F6 Hf1 Pb1 [No. 67] was studied in r²SCAN, where its volume equals 14 Å³ per atom. Al1 O1 P1 Zn1 [No. 129] was studied in r2SCAN+rVV10, where its volume equals 15 Å³ per atom. Within r2SCAN+U, Ba6Ni3Sc2IrO18 [R-3m] is found to have a volume of 14 Å³ per atom. La3 Sb1 Se4 Sr1 [No. 129] was studied in r²SCAN, where its volume equals 29 Å³ per atom. lithium nickel dioxide [No. 14] was studied in r2SCAN+U, where its volume equals 8 Å³ per atom. Al1 Fe1 Sb1 [No. 156] was studied in r2SCAN+rVV10, where its volume equals 21 Å³ per atom. Within r2SCAN+rVV10, Hf1 S5 Y2 [No. 62] is found to have a volume of 20 Å³ per atom. Experimentally, Hf1 S5 Y2 (Pnma) has a volume of 19.96 Å³/atom (diffraction). lanthanum dialuminide [No. 131] was studied in r²SCAN, where its volume equals 26 Å³ per atom. Within r2SCAN+rVV10, phosphorus(V) nitride [No. 147] is found to have a volume of 11 Å³ per atom. Experimentally, P3N5 (Imm2) has a volume of 9.25 Å³/atom (diffraction). MnCuZnP2 [P3m1] was studied in r2SCAN+rVV10, where its volume equals 15 Å³ per atom. Mn2Si3O8 [P-1] was studied in r²SCAN, where its volume equals 13 Å³ per atom. Be1 Se2 Zn1 [No. 33] was studied in r2SCAN+rVV10, where its volume equals 20 Å³ per atom.